Calculated properties

Formula & Symmetry & Case & Method & Remark & Result & measured \\
\hline
CGeSZn & Pmm2 & - & rev-vdW-DF2 & - & mean electron mass 0.27 electron masses & - \\
MgO$_{2}$Zn & P4/mmm & -4.5% uniaxial strain along [100] & DFT (PBEsol) & without LO-TO splitting & top optical phonon 475 cm⁻¹ & - \\
L12 Pt$_{3}$Sc & - & - & AM05 & doubtful & mean Fermi velocity 3.930 10⁵ m/s & - \\
L10 AuCu & P4/mmm & -1% biaxial strain in the (001) plane & EAM (force field) & doubtful: it relaxed to a cell whose proportions differ from the given one's by over 8% & volume 14.4 Å³ per atom & unstrained AuCu (P4/mmm): volume 14.39 Å³/atom (diffraction) \\
L12 GaPt$_{3}$ & - & - & WC+SOC & - & calculated band gap 0.00 eV & - \\
Hg$_{2}$MgS$_{2}$Se & P3m1 & - & SevenNet-0 (machine-learned potential) & - & volume 27.0 Å³ per atom & - \\
cobalt monosilicide (CoSi) & P2$_{1}$3 & on the lattice of RhSi & r2SCAN meta-GGA & - & bulk modulus 11 GPa & unstrained CoSi (P213): bulk modulus 207 GPa \\
CMoNNb & P3m1 & - & MACE-MPA-0 (machine-learned potential) & without LO-TO splitting & top optical phonon 555 cm⁻¹ & - \\
Cs$_{3}$F$_{7}$Ti & P4/mbm & - & DFT (PBE) & doubtful & mean electron mass 9.03 electron masses & - \\
CsF$_{6}$LiNi & F-43m & - & PBE+U & doubtful & hole mass (harmonic mean over directions) 6.471 m_e & - \\
monoclinic ordered CdGeS0.5Se0.5Te & Pm & - & rev-vdW-DF2 & - & energy of formation -0.27 eV per atom & - \\
Na2Si2O5 & P4/mmm & -1% biaxial strain in the (100) plane & DFT (PBE) & - & volume 9.9 Å³ per atom & unstrained Na2Si2O5 (P21/c): volume 13.09 Å³/atom (diffraction) \\
CHf$_{2}$N$_{2}$V & I4mm & - & SCAN & not the ground state & density of states within about 0.2 eV of the Fermi level 0.520 states/eV per atom; largest spin moment on one atom 0.003 μB & - \\
Br$_{6}$PbTi & R3 & - & vdW-DF2 & - & energy of formation -1.58 eV per atom & - \\
B33 CuZr & - & - & DFT (PBEsol) & - & density of states within about 0.2 eV of the Fermi level 0.919 states/eV per atom; energy relative to the Cm structure 5.68 meV/atom & - \\
C$_{2}$TaZr & Pmm2 & -2.25% biaxial strain in the (001) plane & SevenNet-l3i5 (machine-learned potential) & - & volume 11.8 Å³ per atom & - \\